Computed values

The (100) face of SrCuZn3 (Cmcm) (t_film = 6.0 Å) was studied in DFT-HSE06 (remark: doubtful: it includes the strain energy of another functional's geometry), where its surface energy equals 0.75 J/m².

The (010) face of Y2S2Se (Immm) (t_film = 10.7 Å) was studied in DFT-PBEsol, where its surface energy equals 0.47 J/m².

Within WC, a neutral sulfur vacancy in LiLuS2 (R-3m) (28-atom supercell, elemental reference states) (remark: doubtful: it includes the strain energy of another functional's geometry) is found to have a defect formation energy of 5.08 eV.

Within DFT-r2SCAN, sulfur incorporated on the arsenic sublattice in chalcopyrite cadmium silicon arsenide (1/16 substitution) is found to have a lattice constant a of 5.909 Å, a lattice constant c of 10.98 Å, a mean distance from the doped site to its 4 nearest neighbours of 2.526 Å and a change in volume per atom of 0.030 %.

Tantalum incorporated on the antimony sublattice (next to 6 Se) in Sb2Se2Te (R3m) (1/14 substitution) was studied in DFT-HSE06, where its calculated widest gap near the Fermi level equals 0.664 eV and its calculated gap between filled and empty levels equals 0.000 eV.

Within DFT-HSE06, the (100) face of ZrCoCu2 (I4/mmm) (t_film = 7.2 Å) (remark: doubtful: it includes the strain energy of another functional's geometry) is found to have a surface energy of 2.10 J/m².

A neutral Au vacancy in Pd3Au4Bi (I4/mmm) (32-atom cell, from the pure elements) was studied in DFT-r2SCAN, where its defect formation energy equals 0.78 eV.

Within DFT-HSE06, Mg4Ir2GeSi (P-6m2) is found to have a calculated band gap of 0.00 eV.

Within DFT-HSE06, the (110) face of SrPtAs (I41md) (t_film = 13.6 Å) is found to have a calculated band gap of 0.00 eV. When bulk SrPtAs (P63/mmc) is measured, the band gap is 0 eV (a metal, no gap).

Silicon incorporated on the indium sublattice in MgLaZnIn2 (I-4m2) (1/10 substitution) was studied in PET-MAD-S 1.6 (machine-learned potential), where its substitution energy equals -0.17 eV.

ZrIrGa5 (P4/mmm) was studied in DFT-r2SCAN, where its density of states within about 0.4 eV of the Fermi level equals 0.345 states/eV per atom.

Yttrium incorporated on the indium sublattice (6-fold site) in Ni2In3 (P-3m1) (dopant: Y, 5.56%) was studied in DFT-HSE06, where its density of states within about 0.4 eV of the Fermi level equals 0.270 states/eV per atom.